{"compound": "tetragonal thallium manganese fluoride (Tl2MnF6)", "space_group": "P4/nmm", "method": "r²SCAN+U", "magnetization M [μB/atom]": 0.0}
{"compound": "cubic thallium tantalum bromide (TlTaBr6)", "space_group": "F-43m", "method": "r²SCAN+rVV10", "ρ [g cm⁻³]": 5.26, "signed distance to the hull of all other phases (positive above) [meV per atom]": 29, "cohesive energy (E_coh) [eV atom⁻¹]": 3.47}
{"compound": "CoInGaO4", "space_group": "R3m", "method": "r²SCAN+U", "magnetization M [μB/atom]": 0.0}
{"compound": "rhombohedral barium zirconium tin oxide (Ba3Zr4SnO12)", "space_group": "R3m", "method": "r²SCAN", "ρ [g cm⁻³]": 6.06, "signed distance to the hull of all other phases (positive above) [meV per atom]": 66, "cohesive energy (E_coh) [eV atom⁻¹]": 6.65}
{"compound": "monoclinic yttrium iron palladium oxide (Y4Fe3PdO12)", "space_group": "P2_1/c", "method": "a study of an altermagnet's splitting in HSE06 (with r²SCAN's k-mesh correction)", "remark": "from a coarse k-mesh", "mean AM spin splitting at the HSE06 level [eV]": 0.184}
{"compound": "rhombohedral lithium thallium lutetium fluoride (LiTl2LuF6)", "space_group": "R-3m", "method": "HSE", "calculated VBM–CBM gap [eV]": 5.8}
{"compound": "tetragonal copper scandium oxide (Cu4ScO8)", "space_group": "I-4", "method": "r²SCAN", "volume [A^3/atom]": 11}
{"compound": "monoclinic FeCsGeO4", "space_group": "Cc", "method": "r²SCAN+U", "volume [A^3/atom]": 18}
{"compound": "orthorhombic ordered Ba0.5Ca0.5TcO3", "space_group": "Pmc2_1", "system": "element: Tc", "method": "r²SCAN+U+V (U and V by linear response)", "highest r2SCAN+U+V on-site magnetic moment [μ_B]": 1.66}
{"compound": "Ti2Ga", "space_group": "P63/mmc", "method": "r²SCAN", "ρ [g cm⁻³]": 5.58, "signed distance to the hull of all other phases (positive above) [meV per atom]": 125, "cohesive energy (E_coh) [eV atom⁻¹]": 4.40, "electronic DOS g(EF) [per eV per atom]": 0.43}
{"compound": "orthorhombic barium iridium boride (Ba2Ir4B)", "space_group": "Imm2", "system": "NSP calculation", "method": "r²SCAN", "formation energy per atom [eV atom⁻¹]": -0.3}
{"compound": "hexagonal lithium chromium niobium oxide (Li2CrNbO4)", "space_group": "P6_3/mmc", "method": "r²SCAN", "formation energy per atom [eV atom⁻¹]": -2.5}
{"compound": "trigonal potassium pentavanadate (K3V5O14)", "space_group": "P31m", "method": "r²SCAN+U", "volume [A^3/atom]": 15, "experiment": "volume 14.72 Å³/atom (100 K, diffraction)"}
{"compound": "tetragonal mercuric iodide (HgI2)", "space_group": "P4_2/mnm", "method": "r²SCAN+D4", "calculated VBM–CBM gap [eV]": 1.4, "experiment": "HgI2 (P42/nmc): band gap 2.13 eV (300 K)"}
{"compound": "hexagonal sodium cadmium phosphide (NaCdP)", "space_group": "P6_3/mmc", "method": "HSE", "formation energy per atom [eV atom⁻¹]": -0.3}
{"compound": "Cr2VO5", "space_group": "Cc", "method": "r²SCAN", "magnetization M [μB/atom]": 0.9}